Computed values

We ran r2SCAN+rVV10, at 300 K with vibrations on CdInAsS (P3m1) and found that its equilibrium volume at 300 K (r2SCAN + phonons) is 26.83 Å^3/atom.

When NaGaTe2 (I4/mcm) is calculated with r2SCAN+rVV10, at 300 K with vibrations, the equilibrium volume at 300 K (r2SCAN + phonons) is 29.09 Å^3/atom.

When ZnInGaO4 (R3m) is calculated with r2SCAN, at 300 K with vibrations, the equilibrium volume at 300 K (r2SCAN + phonons) is 11.76 Å^3/atom.

We ran r2SCAN, at 300 K with vibrations on Ba3CrN3 (P63/m) and found that its equilibrium volume at 300 K (r2SCAN + phonons) is 23.73 Å^3/atom.

We ran r2SCAN, at 300 K with vibrations on YNiGe (Pnma) and found that its equilibrium volume at 300 K (r2SCAN + phonons) is 17.85 Å^3/atom.

We ran r2SCAN, at 300 K with vibrations on Cd2MnTe3 (P3m1) and found that its equilibrium volume at 300 K (r2SCAN + phonons) is 34.17 Å^3/atom.

We ran r2SCAN, at 300 K with vibrations on SrTm2O4 (Pnma) and found that its equilibrium volume at 300 K (r2SCAN + phonons) is 14.14 Å^3/atom. When SrTm2O4 (Pnma) is measured, the volume is 14.26 Å³/atom (diffraction).

When MgTi3N4 (Cmmm) is calculated with r2SCAN, at 300 K with vibrations, the equilibrium volume at 300 K (r2SCAN + phonons) is 9.66 Å^3/atom.

We ran r2SCAN, at 300 K with vibrations on Nd3S4 (I4/mmm) and found that its equilibrium volume at 300 K (r2SCAN + phonons) is 26.99 Å^3/atom. Experimentally, Nd3S4 (I-43d) has a volume of 22.13 Å³/atom (diffraction).

When Zr2Al4C5 (R-3m) is calculated with r2SCAN, at 300 K with vibrations, the equilibrium volume at 300 K (r2SCAN + phonons) is 12.15 Å^3/atom. Experiment gives Zr2Al4C5 (R3m) a volume of 11.86 Å³/atom (diffraction).

We ran r2SCAN+rVV10, at 300 K with vibrations on AgIn3As2S2 (P-4m2) and found that its equilibrium volume at 300 K (r2SCAN + phonons) is 26.27 Å^3/atom.

When Nb4CrSi3 (I4/mcm) is calculated with r2SCAN, at 300 K with vibrations, the equilibrium volume at 300 K (r2SCAN + phonons) is 15.43 Å^3/atom.

We ran r2SCAN, at 300 K with vibrations on Y2AgZn16 (R3m) and found that its equilibrium volume at 300 K (r2SCAN + phonons) is 15.90 Å^3/atom.

We ran r2SCAN+rVV10, at 300 K with vibrations on KSn4Se8 (R-3m) and found that its equilibrium volume at 300 K (r2SCAN + phonons) is 32.52 Å^3/atom.

We ran r2SCAN, at 300 K with vibrations on Zr4GaC2 (Cmcm) and found that its equilibrium volume at 300 K (r2SCAN + phonons) is 16.62 Å^3/atom.

We ran r2SCAN, at 300 K with vibrations on antiperovskite Sc3PbB and found that its equilibrium volume at 300 K (r2SCAN + phonons) is 20.61 Å^3/atom. Experimentally, Sc3PbB (Pm-3m) has a volume of 19.75 Å³/atom (diffraction).

When GaNbO4 (C2/m) is calculated with r2SCAN, at 300 K with vibrations, the equilibrium volume at 300 K (r2SCAN + phonons) is 12.54 Å^3/atom. When GaNbO4 (C2) is measured, the volume is 12.59 Å³/atom (diffraction).